When Bh PtCo (P-6m2) is calculated with SevenNet-l3i5 (machine-learned potential) (remark: without LO-TO splitting), the highest-frequency Γ mode without LO–TO splitting is 239 cm^-1.
When ZnMg₃O₄ (C2/m) (+1% biaxial strain parallel to (001)) is calculated with rigid-ion Morse (force field) (remark: without LO-TO splitting), the highest-frequency Γ mode without LO–TO splitting is 684 cm^-1.
We ran Stillinger-Weber (force field) on ZnCdTe₂ (Pmc2₁) (remark: without LO-TO splitting) and found that its highest-frequency Γ mode without LO–TO splitting is 265 cm^-1.
When anatase TiO2 (I41/amd) (+4.5% shear strain between [100] and [001]) is calculated with rigid-ion Morse (force field) (remark: without LO-TO splitting), the highest-frequency Γ mode without LO–TO splitting is 781 cm^-1. Experimentally, unstrained TiO2 (anatase, I41/amd) has a highest zone-centre phonon of 639 cm⁻¹ (powder, Raman).
When a sheet of VS2 is calculated with DFT-PBE (remark: without LO-TO splitting), the highest-frequency Γ mode without LO–TO splitting is 424 cm^-1.
We ran Tersoff (force field) on Ge₃Si₅ (P3m1) (remark: without LO-TO splitting) and found that its highest-frequency Γ mode without LO–TO splitting is 511 cm^-1.
When AlCoRuNb (P4mm) (-2.4% biaxial strain parallel to (001)) is calculated with SevenNet-0 (machine-learned potential) (remark: doubtful: it relaxed to a cell whose proportions differ from the given one's by over 8%; without LO-TO splitting), the highest-frequency Γ mode without LO–TO splitting is 319 cm^-1.
When ZrLi₄CO₆ (C2) is calculated with MACE-MPA-0 (machine-learned potential) (remark: without LO-TO splitting), the highest-frequency Γ mode without LO–TO splitting is 1453 cm^-1.
We ran PET-MAD-S 1.6+D3(BJ) (machine-learned potential) on SbAuS₃ (C2/c) (remark: without LO-TO splitting) and found that its highest-frequency Γ mode without LO–TO splitting is 329 cm^-1.
We ran DFT-PBEsol on ZnCdS₂ (R3m) (remark: without LO-TO splitting) and found that its highest-frequency Γ mode without LO–TO splitting is 325 cm^-1.
We ran DFT-PBE on Ni2PCl (P-4m2) (+1% biaxial strain in the (001) plane) (remark: without LO-TO splitting) and found that its highest-frequency Γ mode without LO–TO splitting is 469 cm^-1.
When InBNP (P3m1) is calculated with MACE-MPA-0 (machine-learned potential) (remark: without LO-TO splitting), the highest-frequency Γ mode without LO–TO splitting is 549 cm^-1.
We ran DFT (r2SCAN) on AgRe (Cmmm) (remark: without LO-TO splitting) and found that its highest-frequency Γ mode without LO–TO splitting is 185 cm^-1.
When Al₄P₃As (I-42m) is calculated with rSCAN (remark: without LO-TO splitting), the highest-frequency Γ mode without LO–TO splitting is 434 cm^-1.
When CuAu-ordered GaInP₂ (P-4m2) is calculated with PBE+D3(BJ) (remark: without LO-TO splitting), the highest-frequency Γ mode without LO–TO splitting is 339 cm^-1. Measurements on GaInP2 (alloy, F-43m) find a highest zone-centre phonon of 372 cm⁻¹ (infrared transmission).
We ran DFT-PBE on orthorhombic perovskite AlScO₃ (-1.2% biaxial strain parallel to (001)) (remark: without LO-TO splitting) and found that its highest-frequency Γ mode without LO–TO splitting is 710 cm^-1.
When wurtzite InN (P63mc) (+3% uniaxial strain along [0001], other dimensions held) is calculated with DFT-PBE (remark: without LO-TO splitting), the highest-frequency Γ mode without LO–TO splitting is 514 cm^-1. In the lab, InN (F-43m) shows a highest zone-centre phonon of 457 cm⁻¹ (film, Raman scattering).
When rock-salt ScN (+2% biaxial strain parallel to (001)) is calculated with revTPSS (remark: without LO-TO splitting), the highest-frequency Γ mode without LO–TO splitting is 361 cm^-1. When ScN (Fm-3m) is measured, the highest zone-centre phonon is 340.7 cm⁻¹ (film, spectroscopic ellipsometry).
When CdHgSeTe (P3m1) is calculated with revPBE+D3(BJ) (remark: without LO-TO splitting), the highest-frequency Γ mode without LO–TO splitting is 167 cm^-1.
When Sn₂GeSiO₈ (I-4) is calculated with SevenNet-0 (machine-learned potential) (remark: without LO-TO splitting), the highest-frequency Γ mode without LO–TO splitting is 810 cm^-1.
When CaCd2Sb2 (P-3m1) (on the lattice of CaMn2Sb2) is calculated with DFT (r2SCAN) (remark: without LO-TO splitting), the highest-frequency Γ mode without LO–TO splitting is 191 cm^-1.
When SnPbMg₂Li₄ (R-3m) is calculated with SevenNet-l3i5 (machine-learned potential) (remark: without LO-TO splitting), the highest-frequency Γ mode without LO–TO splitting is 294 cm^-1.
When MoPt (P-6m2) (-3% biaxial strain in the (0001) plane) is calculated with MEAM (force field) (remark: without LO-TO splitting), the highest-frequency Γ mode without LO–TO splitting is 306 cm^-1.
We ran SevenNet-0 (machine-learned potential) on SrSO₃ (P2₁/m) (remark: without LO-TO splitting) and found that its highest-frequency Γ mode without LO–TO splitting is 909 cm^-1.